Simulation summary

Formula	Space group	Case	Functional	Result	observed
Ga5AlP4As2	P3m1	-	PET-OMat-S (machine-learned potential)	shear modulus (VRH average) 40.43 GPa; modulus of elasticity (Hill average) 99.92 GPa; elastic tensor component C11 120.7 GPa; elastic tensor component C12 35.06 GPa; elastic tensor component C13 27.93 GPa; elastic tensor component C33 144.8 GPa	-
tiemannite (HgSe)	-	-	PET-MAD-S 1.6+D3(BJ) (machine-learned potential)	shear modulus (VRH average) 11.68 GPa; modulus of elasticity (Hill average) 32.41 GPa; elastic tensor component C11 55.74 GPa; elastic tensor component C12 44.50 GPa; elastic tensor component C44 18.96 GPa; Poisson's ratio ν_H in the Hill approximation 0.388	shear modulus 14.8 GPa (isotropic average of measured elastic constants), C11 69 GPa (0 K, 10 MHz ultrasonic pulse-echo), C12 51 GPa (single crystal), C44 23.07 GPa (0 K, 10 MHz ultrasonic pulse-echo), Poisson's ratio 0.361 (isotropic average of measured elastic constants)
Co3SeSn2S	R3m	-	PET-OMat-S (machine-learned potential)	shear modulus (VRH average) 55.96 GPa; modulus of elasticity (Hill average) 140.9 GPa; elastic tensor component C11 167.6 GPa; elastic tensor component C12 61.54 GPa; elastic tensor component C13 58.84 GPa; elastic tensor component C33 182.8 GPa	-
AgTlSe2	I-42d, No. 122	-	PET-OMat-S (machine-learned potential)	shear modulus (VRH average) 12.49 GPa; modulus of elasticity (Hill average) 33.97 GPa; total energy with respect to the P3m1 structure -36.72 meV per atom; Poisson's ratio ν_H in the Hill approximation 0.360; longitudinal acoustic velocity (polycrystalline average) 2.974 km s⁻¹; shear sound speed (polycrystalline) 1.392 km s⁻¹	-
ordered CdSe0.5Te0.5	P-4m2, No. 115	-	PBE	shear modulus (VRH average) 14.01 GPa; modulus of elasticity (Hill average) 37.57 GPa; total energy with respect to the R3m structure -3.41 meV per atom	-
TlAlPAs	Pmm2	-	PET-OMAD-S (machine-learned potential)	shear modulus (VRH average) 28.05 GPa; modulus of elasticity (Hill average) 73.04 GPa; Poisson's ratio ν_H in the Hill approximation 0.302; longitudinal acoustic velocity (polycrystalline average) 4.188 km s⁻¹; shear sound speed (polycrystalline) 2.230 km s⁻¹; Debye temperature derived from elastic moduli 254.3 K	-
ordered In0.4Ga0.2Al0.4N	R3m, No. 160	-	PET-OMAD-S+D3(BJ) (machine-learned potential)	shear modulus (VRH average) 76.22 GPa; modulus of elasticity (Hill average) 198.8 GPa; elastic tensor component C11 284.3 GPa; elastic tensor component C12 110.7 GPa; elastic tensor component C13 94.47 GPa; elastic tensor component C33 356.1 GPa	-
InSb	-	same cell size and shape as GaSb	PBEsol	shear modulus (VRH average) 16.76 GPa; modulus of elasticity (Hill average) 47.60 GPa; elastic tensor component C11 112.8 GPa; elastic tensor component C12 92.90 GPa; elastic tensor component C44 23.74 GPa	unstrained InSb (zincblende, F-43m): shear modulus 24.2 GPa (isotropic polycrystal average), Young's modulus 61.9 GPa (isotropic polycrystal average)
GaAl2AsSb2	P3m1, No. 156	-	PBEsol	shear modulus (VRH average) 32.52 GPa; modulus of elasticity (Hill average) 82.17 GPa; elastic tensor component C11 106.7 GPa; elastic tensor component C12 36.15 GPa; elastic tensor component C13 30.40 GPa	-
In6ScBN8	P-42m, No. 111	-	GFN1-xTB (tight binding)	shear modulus (VRH average) 35.39 GPa; modulus of elasticity (Hill average) 94.75 GPa; elastic tensor component C11 136.8 GPa; elastic tensor component C12 76.23 GPa; elastic tensor component C13 79.07 GPa; elastic tensor component C33 139.7 GPa	-
GaAlN2	P3m1	-	PBEsol	shear modulus (VRH average) 113.0 GPa; modulus of elasticity (Hill average) 284.3 GPa; elastic tensor component C11 363.2 GPa; elastic tensor component C12 132.7 GPa; elastic tensor component C13 97.64 GPa	-
Pb2MgSe3	P-3m1	-	PET-MAD-S 1.6 (machine-learned potential)	shear modulus (VRH average) 26.28 GPa; modulus of elasticity (Hill average) 67.65 GPa; elastic tensor component C11 80.93 GPa; elastic tensor component C12 34.84 GPa; elastic tensor component C13 39.95 GPa; elastic tensor component C33 86.62 GPa	-
Au3In2Sn	C2/m, No. 12	-	PET-OMAD-S (machine-learned potential)	shear modulus (VRH average) 9.92 GPa; modulus of elasticity (Hill average) 28.60 GPa	-
NbCo3	Pm-3m	on the lattice of NbZn3	MACE-MPA-0 (machine-learned potential)	shear modulus (VRH average) 36.13 GPa; modulus of elasticity (Hill average) 85.37 GPa; elastic tensor component C11 74.89 GPa; elastic tensor component C12 29.54 GPa; elastic tensor component C44 49.38 GPa; Poisson's ratio ν_H in the Hill approximation 0.181	-
CoPt2Ni	Pmm2, No. 25	-	EAM (force field)	shear modulus (VRH average) 55.84 GPa; modulus of elasticity (Hill average) 154.4 GPa; Poisson's ratio ν_H in the Hill approximation 0.382; longitudinal acoustic velocity (polycrystalline average) 4.220 km s⁻¹; shear sound speed (polycrystalline) 1.842 km s⁻¹; Debye temperature derived from elastic moduli 264.7 K	-
cinnabar-type CdTe	P3221	-	r²SCAN	shear modulus (VRH average) 18.23 GPa; modulus of elasticity (Hill average) 48.22 GPa; elastic tensor component C11 65.46 GPa; elastic tensor component C12 29.28 GPa; elastic tensor component C13 36.35 GPa; elastic tensor component C33 74.87 GPa	CdTe (F-43m): shear modulus 14 GPa (polycrystal, 298 K); CdTe (zincblende, F-43m): Young's modulus 37 GPa